## As2 Bi1 Hf3 Ru3 [P3, No. 143]
GGA-PBE results
E_f: -0.49 eV/atom

## rock-salt BaO [Fm-3m]
GGA-PBEsol results
remark: doubtful: it includes the strain energy of another functional's geometry
E_f: -2.53 eV/atom
observed: formation enthalpy = -133.4 kcal/mol (heat of oxidation per mole of metal)

## Al1 Ga2 P3 [I4̄m2, No. 119]
MACE-MPA-0 (machine-learned potential) results
E_f: -0.50 eV/atom

## I2 Pb1 [P4₂/mnm, No. 136]
DFT-LDA results
remark: doubtful: it includes the strain energy of another functional's geometry
E_f: -0.89 eV/atom
observed: I2 Pb1 (CdI2 type, P-3m1): formation enthalpy = -175 kJ/mol

## Ga2 Ge2 O7 [C2/c, No. 15]
PW91 results
remark: doubtful: it includes the strain energy of another functional's geometry
E_f: -1.69 eV/atom

## Ge3 O8 Sn1 [P2/m, No. 10]
revTPSS results
remark: doubtful: it includes the strain energy of another functional's geometry
E_f: -1.68 eV/atom

## Al2 Ga1 In1 N4 [Pm, No. 6]
DFT-LDA results
remark: doubtful: it includes the strain energy of another functional's geometry
E_f: -1.18 eV/atom

## Be1 Mg1 O2 [P3m1, No. 156]
r²SCAN results
remark: doubtful: it includes the strain energy of another functional's geometry
E_f: -2.78 eV/atom

## Al2 In1 O6 Sc1 [R3, No. 146]
GGA-PBEsol results
E_f: -2.82 eV/atom

## Sc4AlInN6 [C2/m]
PET-OMAD-S+D3(BJ) (machine-learned potential) results
E_f: -1.67 eV/atom

## C1 O1 Zr2 [R3̄m, No. 166]
GGA-PBE results
E_f: -1.83 eV/atom

## zinc blende AlN
RPBE results
remark: doubtful: it includes the strain energy of another functional's geometry
E_f: -1.36 eV/atom
observed: AlN (P63mc): formation enthalpy = -318 kJ/mol (298 K, Kubaschewski thermochemical tables)

## Fe2 Ni1 Ru1 [P4/mmm, No. 123]
GGA-PBE results
E_f: 0.13 eV/atom

## pyrite-type PtAs₂
r²SCAN results
E_f: -0.61 eV/atom
observed: formation enthalpy = -175.7 kJ/mol (powder, 298 K, torsion effusion decomposition pressures)

## As1 In3 P2 [P3m1, No. 156]
DFT-LDA results
E_f: -0.21 eV/atom

## Cd1 Mn3 Te4 [P3̄m1, No. 164]
PET-OMat-S (machine-learned potential) results
remark: not the ground state
E_f: -0.14 eV/atom

## AgAuPdSn [Pmn21]
GGA-PBEsol results
E_f: -0.24 eV/atom

## InSb3Se3Te3 [Cm], sheet, 1 layer
PBE+D3(BJ) results
E_f: -0.14 eV/atom

## Sc6Y3GaN10 [Amm2]
GGA-PBEsol results
E_f: -1.76 eV/atom

## Ge2 S2 Sb2 Se2 Te1 [Cm, No. 8]
GGA-PBEsol results
remark: doubtful: it includes the strain energy of another functional's geometry
E_f: -0.16 eV/atom

## Br3 Ti1 [P1̄, No. 2]
DFT-LDA results
remark: doubtful: it includes the strain energy of another functional's geometry
E_f: -1.61 eV/atom
observed: Br3 Ti1 (phase not stated): formation enthalpy = -550.2 kJ/mol (298.15 K)

## Al3 In1 P2 Sb2 [Pmm2, No. 25]
DFT-LDA results
E_f: -0.26 eV/atom

## Al1 As2 In2 N1 [Imm2, No. 44]
GGA-PBEsol results
remark: doubtful: it includes the strain energy of another functional's geometry
E_f: -0.21 eV/atom

## Al1 Ga3 Sc2 Si4 Ta2 [C2, No. 5]
PET-OMAD-S (machine-learned potential) results
E_f: -0.36 eV/atom